At the PET-MAD-S 1.6 (machine-learned potential) level, orthorhombic Te3CrO12 (space group Pmm2) shows a volume per atom of 13.2 Å³ per atom.

At the PET-MAD-S 1.6 (machine-learned potential) level, hexagonal ThAg2 (space group P6/mmm) shows a volume per atom of 23.1 Å³ per atom. When ThAg2 (P6/mmm) is measured, the volume is 22.65 Å³/atom (diffraction).

According to PBE+D3(BJ), ScNbS2Se2 (space group P3m1) has a lattice constant a of 3.467 Å.

According to PBE, a neutral nickel antisite on the tellurium site in rhombohedral CoNi2TeO6 (space group R3) (pure-element reservoirs, 40-atom supercell) (remark: doubtful) has an E_form of -0.05 eV.

At the optB88-vdW level, an isolated sheet of Ge2RhVTe6 (remark: doubtful: it includes the strain energy of another functional's geometry) shows a formation energy per atom of -0.09 eV atom⁻¹.

According to SevenNet-l3i5+D3(BJ) (machine-learned potential), tetragonal Ba2ZrPbO6 (space group I4/m) has a B0 of 135 GPa.

At the r2SCAN level, anti-CdCl2-type Y2C shows a lattice constant a of 3.619 Å, a c lattice constant of 18.38 Å, a theoretical density of 4.537 g cm⁻³, a mean nearest-neighbour distance of 2.486 Å and a shortest interatomic distance of 2.486 Å. Experiment gives Y2C (R-3m) a = 3.625, c = 17.964 Å (diffraction).

At the PBEsol level, the (11-20) surface of Li2Mg4CoAu (space group R-3m) (11.3 Å film) shows a surface energy σ of 1.01 J/m².

According to HSE06@PBE, an isolated sheet of orthorhombic SnO (space group Pmn2_1) (1L) has a calculated bandgap energy of 3.35 eV. Experimentally, SnO (P4/nmm) has an optical gap of 4.2 eV (nanostructure, 1 layer, electron energy-loss onset).

According to PBEsol, an arsenic-on-tellurium substitution (site 4 of 4) in a sheet of WMoTe4 (4.17% As substitution) has a mean density of states in a window of roughly ±0.4 eV centred on EF of 0.294 states/eV per atom.

According to LDA, an isolated sheet of trigonal Hf3ZrS4Se4 (space group P3m1) (2-layer) (remark: doubtful) has a valence band maximum below the vacuum level of 5.86 eV.

At the PBE level, orthorhombic Y3Se2S (space group Immm) shows a mean density of states in a window of roughly ±0.4 eV centred on EF of 0.430 states/eV per atom.

According to PBE+D3(BJ), an isolated sheet of rhombohedral InGaS2 (space group R3m) (3-layer) has a calculated minimum direct band gap of 1.197 eV.

According to PBE, a (110) slab of cubic Co2FeSi (space group Fm-3m) (6.0 Å thin film) has a mean density of states in a window of roughly ±0.2 eV centred on EF of 0.751 states/eV per atom, a DOS spin polarization near EF of -28.04 % and a largest local spin magnetic moment μ_spin of 2.907 μ_B.

At the PBE level, a (11-20) surface slab of CoFe (roughly 9 Å in thickness, outermost Fe sites occupied by Mo) (remark: doubtful) shows a mean density of states in a window of roughly ±0.2 eV centred on EF of 1.333 states/eV per atom, a DOS spin polarization near EF of -14.98 % and a largest local spin magnetic moment μ_spin of 2.218 μ_B.

At the LDA level, a neutral tellurium antisite on the bismuth site in a sheet of BiSbTe3 (35-atom simulation cell) (remark: doubtful) shows a cell spin magnetic moment of 0.001 μ_B and a largest local spin magnetic moment μ_spin of 0.000 μ_B.

At the HSE06 level, Ta substituting for W in WMoSe4 (space group P-6m2) (1 in 4) shows a calculated maximum bandgap in the neighbourhood of the Fermi energy of 0.886 eV and a calculated E_gap (HOMO-LUMO) of 0.000 eV. In experiments on Mo0.5W0.5Se2 (monolayer, P63/mmc), the optical gap is 1.57 eV (monolayer, 300 K, photoluminescence).

At the MACE-MPA-0+D3(BJ) (machine-learned potential) level, the (100) surface of ZrO2 (space group Pca21) (13.1 Å film) (remark: doubtful: the cells may differ in a second way, such as a distortion that only some of them made, so their differences needn't come from the stated change) shows a surface energy σ of 1.42 J/m². Experimentally, ZrO2 (monoclinic, P21/c) has a mean surface energy of 2.9 J/m² (surface enthalpy, hydrated surface, averaged over facets, calorimetry on nanoparticles).

According to PET-MAD-S 1.6 (machine-learned potential), tetragonal TaW6 (space group I4/mmm) has a volume per atom of 16.2 Å³ per atom.

According to PBEsol, Sb substituting for S (site 2 of 4) in MgZn4S4Se (space group Cm) (1 in 12) (remark: doubtful: the moment doesn't fit the electron count, so bands are partly filled on this k-mesh) has a cell spin magnetic moment of 0.751 μ_B and a largest local spin magnetic moment μ_spin of 0.167 μ_B.

At the LDA level, a (001) slab of cubic Mg3Ru2 (space group P4_132) (7.0 Å thin film) (remark: doubtful: it includes the strain energy of another functional's geometry) shows a surface energy σ of 1.74 J/m².

At the optB88-vdW level, the (11-20) surface of Ga3As2Sb (space group P3m1) (4.1 Å film) shows a conduction band minimum below the vacuum level of 3.91 eV.

According to PBEsol, the (11-20) surface of L11 NiCu (space group R-3m) (6.3 Å film) has a surface energy σ of 2.83 J/m².

According to r2SCAN+D3(BJ)-ATM, a sheet of As2Te3 (space group C2/m) (1 layer) has a valence band maximum below the vacuum level of 4.84 eV.